Simulation summary

PBEsol gives tetragonal ordered IrNiCuAl0.5Ga2.5 [I4mm] (at 16 GPa) a volume of 12 Å³ per atom. r²SCAN+D3(BJ) predicts that rhombohedral hafnium niobium sulfide Hf3NbS8 [R-3m] has a volume of 22 Å³ per atom. r²SCAN predicts that trigonal InBP2 [P3m1] (-1.5% biaxial strain in the (0001) plane) has a volume of 18 Å³ per atom. r²SCAN predicts that orthorhombic ordered Hf0.25Zr0.25Ti0.5Ge2 [Pmm2] has a volume of 17 Å³ per atom. HSE06 predicts that tetragonal barium cadmium bismuth fluoride BaCdBiF [P4/nmm] has a volume of 27 Å³ per atom. r²SCAN predicts that tetragonal iron scandium nitride Fe6Sc2N [P4/mmm] (remark: doubtful) has a volume of 13 Å³ per atom. OFR2 predicts that tetragonal Cu2AlBSe4 [I-4] has a volume of 19 Å³ per atom. r²SCAN gives Al2Ga3N3As2 [C2] (+1.5% biaxial strain in the (001) plane) a volume of 15 Å³ per atom. PBEsol gives HfMnAu6 [C2/m] (+2.4% uniaxial strain along [010]) a volume of 17 Å³ per atom. MACE-MPA-0 (machine-learned potential) predicts that KInAs [C2/m] has a volume of 32 Å³ per atom. PBEsol predicts that tetragonal intermetallic RuRh8 [I4/mmm] has a volume of 13 Å³ per atom. r²SCAN gives tetragonal intermetallic Mo2Ni [I4/mcm] a volume of 14 Å³ per atom. MACE-MPA-0 (machine-learned potential) gives CrAl3 [I4/mmm] (+1% uniaxial strain along [001]) (remark: not the ground state) a volume of 15 Å³ per atom. r²SCAN predicts that Pb3SnS4 [Pmn21] has a volume of 27 Å³ per atom. PBEsol gives monoclinic indium mercury telluride In4HgTe3 [P2/c] a volume of 29 Å³ per atom. MACE-MPA-0 (machine-learned potential) gives Ag2CeN2 [P-3m1] (+2.4% biaxial strain in the (0001) plane) a volume of 16 Å³ per atom. SevenNet-l3i5 (machine-learned potential) gives orthorhombic intermetallic CuAuSn8 [C222] (+0.8% biaxial strain in the (010) plane) a volume of 26 Å³ per atom. PBEsol gives Nb3VCr2Co2 [Fmm2] a volume of 13 Å³ per atom. r²SCAN-L predicts that monoclinic sodium yttrium lanthanum telluride Na2YLaTe4 [P2/m] has a volume of 33 Å³ per atom. MS-PBEl predicts that trigonal intermetallic CoAl5 [P-3m1] has a volume of 15 Å³ per atom. PBEsol gives BaNbN2O8 [P-3m1] a volume of 13 Å³ per atom. WC predicts that monoclinic lead tin selenide Pb5SnSe6 [C2/m] has a volume of 29 Å³ per atom. r²SCAN predicts that orthorhombic GdAuOS [Cmme] has a volume of 18 Å³ per atom. Experiment gives unstrained YN (Fm-3m) a volume of 14.65 Å³/atom (diffraction). WC gives rock-salt yttrium nitride [Fm-3m] (-1.5% biaxial strain in the (111) plane) a volume of 14 Å³ per atom.